DFT results

rocksalt MgO(001) slab, 8.3 Å thick film by SevenNet-0+D3(BJ) (machine-learned potential) → surface energy 1.31 J/m² [measured: surface energy = 1.2 J/m² ((001) face, extrapolated to 0 K)]
orthorhombic Ag₂La in Imma by PBE → density of states within about 0.4 eV of the Fermi level 0.750 states/eV per atom
rhombohedral In₄Te₃ in R3̄m by PET-OMAD-S (machine-learned potential) → energy of formation -0.26 eV per atom [measured: In4Te3 (Pnnm): formation enthalpy = -235.5 kJ/mol (powder, 298.15 K, bomb calorimetry of the reaction with Te to InTe)]
tetragonal TiO₂ in I4₁/amd, In_Ti center, (001)-oriented, in-plane biaxial strain of +2.4%, 1 of 8 sites doped by PBEsol → substitution energy 7.35 eV